First-principles data

Na3MnS4 (P-421c) by r2SCAN meta-GGA -> average volume per atom 21.4 Å³ per atom
Cu₂GeSe₃ (Pmm2, no. 25) by r2SCAN meta-GGA -> average volume per atom 21.9 Å³ per atom [experiment: Cu2GeSe3 (Cc): volume 21.48 Å³/atom (293 K, diffraction)]
CsI (P6₃/mmc, no. 194), treated as non-magnetic by DFT (PBE) -> average volume per atom 74.8 Å³ per atom [experiment: CsI (Pm-3m): volume 47.62 Å³/atom (diffraction)]
ThFe₃N₄ (I4̄2m, no. 121) by r2SCAN meta-GGA -> average volume per atom 11.6 Å³ per atom